According to HSE06, tetragonal double perovskite barium yttrium tantalate has a lowest zone-center optical phonon frequency (negative if imaginary) of 16.67 cm⁻¹.

At the r²SCAN+D3(BJ) level, V8Se3S in I4mm, #107 shows a ρ of 6.184 g/cm³, a mean nearest-neighbor separation of 2.482 Å, a length of lattice vector a of 4.397 Å, a lattice constant c of 18.80 Å, an average distance from S to its 5 nearest neighbors of 2.388 Å and an average distance from Se to its 5 nearest neighbors of 2.525 Å.

According to M06-HF, Cu2ZnSnS2Se2 in Fmm2, #42 has a calculated smallest direct gap of 6.333 eV.

At the GGA-PBEsol level, TaNi3Al2 in P4/mmm, #123 (lattice parameters set to TaIr3Al2 values) shows a D(E) averaged from about 0.2 eV below to about 0.2 eV above E_F of 0.822 states/eV per atom, an isotropically averaged Drude plasma energy of 5.789 eV, an intraband plasma frequency ω_p (E ∥ ab) of 6.125 eV, an intraband plasma energy for polarisation parallel to the c axis of 5.048 eV, a mean ρ_0 × λ over crystal directions of 7.215 10⁻¹⁶ Ω m² and a ρλ perpendicular to the c-axis of 6.322 10⁻¹⁶ Ω m².

At the LDA level, Ge2In2S5 in P-3m1, #164 shows a lowest zone-center optical phonon frequency (negative if imaginary) of 41.94 cm⁻¹.

According to r²SCAN, CaMgS2 in P4/mmm, #123 has a ΔE_f of -2.0 eV atom⁻¹.

According to MS0, ZnSc2SnN4 in I-4, #82 has a cell volume per atom of 14 Å³/atom.

According to MACE-MPA-0 (machine-learned potential), Ba2SnPbO6 in C2/m, #12 has a lowest zone-center optical phonon frequency (negative if imaginary) of 41.57 cm⁻¹.

According to PET-OMat-S (machine-learned potential), HfCuAl5 in P4/mmm, #123 has a cell volume per atom of 17 Å³/atom.

At the RPA@r²SCAN level, Ti2AlN in R3m, #160 shows a ΔE_f of -1.2 eV atom⁻¹.

According to PBEsol+DMFT, BaNi in P6_3/mmc, #194 has a largest local d moment surviving at long times in the paramagnet of 0.123 Bohr magnetons, a largest instantaneous d-shell moment m_inst of 0.899 Bohr magnetons and a quasiparticle mass enhancement factor m*/m_b of 1.393.

At the HSE06 level, CaGa2O4 (calcium gallate) in P2_1/m, #11 (lattice parameters set to CaAl2O4 values) shows a calculated E_gap of 5.9 eV.

At the LDA level, GaBAsSb in I2_12_12_1, #24 shows a m_e* of 0.27 m0.

According to PBEsol+DMFT, L21 TiCo2Ge (-1% isotropic strain within the (110) plane) has a largest local d moment surviving at long times in the paramagnet of 0.482 Bohr magnetons, a largest instantaneous d-shell moment m_inst of 1.431 Bohr magnetons and a quasiparticle mass enhancement factor m*/m_b of 1.861.

According to r²SCAN, Fe2Rh in Fd-3m, #227 has a magnetic moment of 2.2 μB per atom.

At the GGA-PBEsol level, HfScCu in P4/nmm, #129 (lattice parameters set to HfTiCu values) shows a DOS spin polarization near E_F of -17.43 %.

According to GGA-PBEsol, Cs2PuCl6 (dicesium plutonium hexachloride) in P-3m1, #164 (+1.6% isotropic strain within the (11-20) plane) (remark: without LO-TO splitting) has a highest-frequency Γ mode without LO–TO splitting of 288 cm⁻¹.

At the GGA-PBEsol level, Al2NP in Pmc21 shows a ΔE_f of -0.9 eV atom⁻¹.

According to r²SCAN, Pb2SeTe in R-3m, #166 has a calculated smallest direct gap of 0.862 eV. Measurements on PbSe0.5Te0.5 (alloy, Fm-3m) find a band gap of 0.3 eV (300 K, optical gap).

According to r²SCAN, SrAl in Cmcm has a ΔE_f of -0.2 eV atom⁻¹.

According to HSE06, MoInO4 in Cmmm has a magnetic moment of 0.2 μB per atom.

According to r²SCAN+D3(BJ), Zn8S5Te3 in P3m1, #156 has a cell volume per atom of 22 Å³/atom.

According to HSEsol, BaCO3 (barium carbonate) in R3m, #160 (-1% isotropic strain within the (0001) plane) has a cell volume per atom of 15 Å³/atom. In the lab, unstrained BaCO3 (Pnma) shows a volume of 15.23 Å³/atom (diffraction).

According to PBEsol+U, RbLiGeF6 in P312 has a cell volume per atom of 16 Å³/atom.

According to GGA-PBEsol, Li2MgCdSb2 in P-4m2 (remark: doubtful) has a static ε_r of 17.

At the GFN1-xTB (tight binding) level, zinc-blende beryllium selenide in F-43m, #216 shows a cell volume per atom of 17 Å³/atom.

According to GGA-PBEsol, Mg4ZnTe5 in I-4m2, #119 has an elastic Debye temperature θ_D of 188.7 K.

At the MACE-MPA-0 (machine-learned potential) level, CaPtMnSi2 in I-4m2, #119 shows a ΔE_f of -0.7 eV atom⁻¹.

At the vdW-DF3-opt1 level, Cs3RbTe2 in P-4m2, #115 (+0.75% isotropic strain within the (001) plane) (remark: without LO-TO splitting) shows a highest-frequency Γ mode without LO–TO splitting of 84 cm⁻¹.

At the PBEsol+SOC level, MgMnNi4Au2N2 in I4/mmm, #139 (remark: not the ground state) shows a magnetic moment of 0.4 μB per atom.

At the HSE06 level, Ta3PdZn2 in P4/mmm, #123 shows a K_0 of 179 GPa.

At the r²SCAN+D3(BJ)-ATM level, FrTl2NbS4 in I-42m, #121 (-0.8% uniaxial strain parallel to [110]) shows a mean electronic dielectric constant ε_∞ of 5.039 and an orientationally averaged refractive index in the long-wavelength limit of 2.245.